When SnSiO₄ (P-42₁m) is calculated with PET-MAD-S 1.6+D3(BJ) (machine-learned potential), the average volume per atom is 10 Å³/atom.
We ran DFT-PBE on Zn2SeTe (P3m1) and found that its heat of formation is -0.6 eV/atom.
We ran WC on β-Si₃N₄ (input structure in space group P63/m) and found that its calculated min. direct gap is 4.359 eV. When Si3N4 (γ, spinel, Fd-3m) is measured, the band gap is 5.05 eV (direct).
When MoGeSi (I4mm) is calculated with rVV10, the DOS within ~0.2 eV of EF is 0.162 states/eV per atom and the average band velocity magnitude at EF is 4.119 10⁵ m/s.
We ran DFT-r2SCAN on Hf₂ZrSiO₈ (C222) and found that its density is 6.689 g/cm³, its average nearest-neighbor distance ⟨dNN⟩ is 1.911 Å, its lattice parameter a is 5.451 Å, its unit cell dimension b is 10.03 Å, its c is 5.488 Å and its average distance from the Si site to its 6 nearest neighbors is 1.830 Å.
We ran PET-OMat-S (machine-learned potential) on FeCoB₂ (Pmn2₁) and found that its heat of formation is -0.4 eV/atom.
When WSi₂C₃ (Imm2) is calculated with DFT-PBE, the average volume per atom is 11 Å³/atom.
We ran PBE+U on Eu3Ni4Ga4 (I-43m) and found that its largest on-site spin moment is 6.730 Bohr magnetons.
When TiTaO₄ (I-4m2) (at 12 GPa) is calculated with DFT-PBE, the average volume per atom is 11 Å³/atom.
We ran LAK on Sr₂CdAlBi₄ (I-4m2) and found that its DOS within ~0.2 eV of EF is 0.237 states/eV per atom.
When Ta₃CrVC₅ (R3m) is calculated with DFT-r2SCAN (remark: doubtful: it includes the strain energy of another functional's geometry), the heat of formation is -0.5 eV/atom.
When GaS (P-6m2) (using the GaSe cell parameters) is calculated with HSE06@PBE, the calculated min. direct gap is 1.602 eV. Experiment gives unstrained GaS (P63/mmc) a smallest direct gap of 2.92 eV (modulated reflectance at room temperature).
When LiAgTa₂O₆ (R3) ((0001) biaxial strain, ε = -2%) is calculated with DFT-PBE, the E(ε) − E(0) is 6.997 meV atom⁻¹ and the mean in-plane stress σ∥ (positive = tensile) is -4.450 GPa.
We ran DFT (LDA) on Ga₃AlAs₄ (Cm) and found that its lattice parameter a is 14.78 Å, its unit cell dimension b is 3.975 Å, its c is 6.870 Å, its density is 4.981 g/cm³, its average nearest-neighbor distance ⟨dNN⟩ is 2.435 Å and its conventional-cell β is 117.7 °.
We ran RPBE on MoSn3S8 (R-3m) (-3.6% biaxial strain in the (11-20) plane, other dimensions held) (remark: doubtful: the run may have ended in a false, metastable or unconverged electronic or spin state) and found that its DOS within ~0.4 eV of EF is 0.460 states/eV per atom and its largest on-site spin moment is 0.001 Bohr magnetons.
When Sr2Ge2As3Cl3 (Cm) (on the lattice of Sr2Sn2As3Cl3) is calculated with DFT-HSE06, the calculated Eg is 0.4 eV.